optB88-vdW gives the (010) surface of MnP-type WP (Pnma) (9.7 Å film) an E_vac − EF of 4.77 eV.

HISS gives a (110)-oriented surface of SrNiAl2 (Cmcm, orthorhombic) (7.7 Å film) a density of states N(E) averaged over approximately EF ± 0.2 eV of 0.374 states/eV per atom.

HSE predicts that Li8SrCaBi4 (P2/m) has a median optical transition energy of 3.431 eV.

mTASK predicts that Cu substituting for Mo (site 2 of 2) in β′-MoO3 (P21/c) (1 in 8) has a M_tot per cell of 5 Bohr magnetons and a largest local magnetic moment (spin contribution) of 1.145 Bohr magnetons.

r²SCAN gives a (001)-oriented surface of Pb2HgF6 (Immm, orthorhombic) (12.2 Å film) a VBM depth below vacuum of 6.59 eV.

PET-MAD-S 1.6 (machine-learned potential) gives a (11-20)-oriented surface of ZnInPS (R3m, rhombohedral) (16.0 Å film) a surface energy γ of 0.55 J m⁻².

GGA-PBEsol predicts that a (001)-oriented surface of Ba2TaN3 (C2/c, monoclinic) (19.7 Å film) has a surface energy γ of 0.71 J m⁻².

r2SCAN+D3(BJ)+SOC gives Si at the Al position (SiAl) in Sc5In2Al (Fmmm, orthorhombic) (1 in 4) a density of states N(E) averaged over approximately EF ± 0.4 eV of 1.086 states/eV per atom.

r2SCAN+SOC predicts that a neutral B interstitial (B_i) in Zr3Ti3Ge2P (P-62m, hexagonal) (27-atom cell) has a density of states N(E) averaged over approximately EF ± 0.4 eV of 0.469 states/eV per atom.

vdW-DF3-opt2 predicts that a (101)-oriented surface of CaZn4Al2 (I4/mmm, tetragonal) (8.2 Å film) has an E_vac − EF of 4.55 eV.

HISS predicts that a (11-20)-oriented surface of SrTiO3 (R-3, rhombohedral) (10.7 Å film) has a VBM depth below vacuum of 7.34 eV. Experiment gives SrTiO3 (cubic perovskite, Pm-3m) an ionisation energy of 7.5 eV ((001) face, photoelectron spectroscopy).

MACE-MPA-0 (machine-learned potential) predicts that Al2Ga2Se3S2 (Cm) has an aggregate shear-wave velocity VS of 1.953 km s⁻¹ and a Debye temperature from elastic wave velocities of 235.0 K.

PET-OMAD-S+D3(BJ) (machine-learned potential) predicts that I at the Te position (ITe) in LuAgTe2 (P-3m1, trigonal) (1 in 18) has a substitutional energy of -0.52 eV.

GGA-PBEsol gives SnGe5 (P21/m, monoclinic) a density of states N(E) averaged over approximately EF ± 0.4 eV of 0.078 states/eV per atom.

LDA gives a neutral O interstitial in Cr2TiO4 (Fddd) (28-atom cell) a M_tot per cell of 0.000 Bohr magnetons and a largest local magnetic moment (spin contribution) of 3.652 Bohr magnetons.

HSE predicts that Ge2STe (P21/m) has a minimum interatomic distance of 2.370 Å.